{"formula": "LaCuAl2Ga", "sg": "I4mm", "case": "+3% biaxial strain in the (001) plane, other dimensions held", "xc": "LDA", "DOS near E_F (about ±0.2 eV) [states/eV per atom]": 0.286, "strain energy E_s [meV atom⁻¹]": 19.82, "average of the two in-plane principal stresses (tension taken as positive) [GPa]": 5.422}
{"formula": "B5N2P2As", "sg": "I-4m2", "case": "-3% strain applied along the [001] axis", "xc": "r2SCAN", "softest optical mode frequency at q = 0 (negative if unstable) [cm⁻¹]": 173.2}
{"formula": "tantalum disulfide", "sg": "R-3m", "experimental value": "TaS2 (Fmm2): volume = 35.06 Å³/atom (diffraction)", "xc": "rVV10", "atomic volume [Å³ per atom]": 20}
{"formula": "CdAu2Al", "sg": "P4/mmm", "xc": "optB86b-vdW", "remark": "doubtful: it includes the strain energy of another functional's geometry", "enthalpy of formation [eV/atom]": -0.2}
{"formula": "LiHg2TlS4", "sg": "I-42m", "xc": "PBEsol", "computed band gap E_g [eV]": 0.4}
{"formula": "MoAl", "sg": "P4/nmm", "xc": "PET-MAD-S 1.6 (machine-learned potential)", "atomic volume [Å³ per atom]": 15}
{"formula": "barium triselenide", "sg": "Cmcm", "xc": "r²SCAN+D3(BJ)-ATM+SOC", "remark": "doubtful: it includes the strain energy of another functional's geometry", "total energy with respect to the P-421m structure [meV atom⁻¹]": 80.34}
{"formula": "CuPt-ordered GaP0.5As0.5", "sg": "R3m", "xc": "GFN1-xTB (tight binding)", "atomic volume [Å³ per atom]": 23}
{"formula": "Ag2HgCl2Br2", "sg": "C2", "xc": "HSE06", "computed band gap E_g [eV]": 2.5}
{"formula": "Sr2PtO4", "sg": "Cmmm", "case": "using the Ca2PtO4 cell parameters", "xc": "PBEsol", "remark": "doubtful", "static dielectric constant ε_0": 13}
{"formula": "ordered Sn0.25Ge0.375Si0.375", "sg": "Cmm2", "xc": "r2SCAN", "DOS near E_F (about ±0.2 eV) [states/eV per atom]": 0.011, "polycrystalline shear modulus in the Voigt-Reuss-Hill approximation [GPa]": 48.13, "Young's modulus (Voigt–Reuss–Hill average) [GPa]": 117.3, "isotropic Poisson ratio (VRH)": 0.219, "empirical Vickers hardness estimate [GPa]": 7.267, "speed of sound (longitudinal, polycrystalline) [km s⁻¹]": 5.410}
{"formula": "ordered Na0.5Rb0.5BiS2", "sg": "C2", "xc": "r2SCAN", "lattice constant a [angstrom]": 8.748, "b [angstrom]": 8.949, "lattice parameter c [angstrom]": 7.160, "density ρ [g/cc]": 4.615, "average nearest-neighbour interatomic distance [angstrom]": 2.706, "lattice parameter β (conventional cell) [degrees]": 122.8}
{"formula": "In3Al3Sb5As", "sg": "P3m1", "xc": "HSE06", "computed band gap E_g [eV]": 0.5}
{"formula": "Ca3PF3", "sg": "P21/m", "xc": "GAM", "remark": "doubtful", "mean high-frequency relative permittivity": 3.890, "long-wavelength index of refraction (isotropic average)": 1.972}
{"formula": "GaSbAs2", "sg": "R-3m", "xc": "r2SCAN", "ρλ perpendicular to the c-axis [10⁻¹⁶ Ω m²]": 10.37, "out-of-plane (c-axis) ρλ product [10⁻¹⁶ Ω m²]": 9.558}
{"formula": "ordered NaLiS0.5Se0.5", "sg": "P4mm", "xc": "r2SCAN", "enthalpy of formation [eV/atom]": -1.4}
{"formula": "CuAgTe4O10", "sg": "P-1", "xc": "HSE06+D3(BJ)", "largest on-site spin moment [μB]": 0.755}
{"formula": "Ga5NAs4", "sg": "I-4", "xc": "HSE06", "softest optical mode frequency at q = 0 (negative if unstable) [cm⁻¹]": 96.94}
{"formula": "Sc3TiSn2N2", "sg": "P3m1", "xc": "PBEsol", "enthalpy of formation [eV/atom]": -1.4}
{"formula": "beta-silicon nitride", "sg": "P6_3/m", "case": "+1% strain applied along the [0001] axis", "experimental value": "unstrained Si3N4 (c (cubic), Fd-3m): band gap = 4.8 eV", "xc": "GFN1-xTB (tight binding)", "computed minimum direct energy gap [eV]": 5.303}
{"formula": "Mg2PtAg", "sg": "P4/mmm", "xc": "r2SCAN", "enthalpy of formation [eV/atom]": -0.5}
{"formula": "ordered Mg0.5Zn0.5O", "sg": "P-6m2", "case": "+3% biaxial strain parallel to (10-10), zero out-of-plane strain", "xc": "PBEsol", "strain energy E_s [meV atom⁻¹]": 16.42, "average of the two in-plane principal stresses (tension taken as positive) [GPa]": 8.150}
{"formula": "NaCuGaBO4", "sg": "I-4", "case": "using the CuAgGaBO4 cell parameters", "xc": "r²SCAN+D4", "computed minimum direct energy gap [eV]": 0.914}
{"formula": "orthorhombic AgCNS", "case": "(001) biaxial strain, ε = -1%", "experimental value": "AgCNS (C2/c): band gap = 3.4 eV (powder, nanostructure, diffuse reflectance)", "xc": "M05-2X", "computed band gap E_g [eV]": 6.1}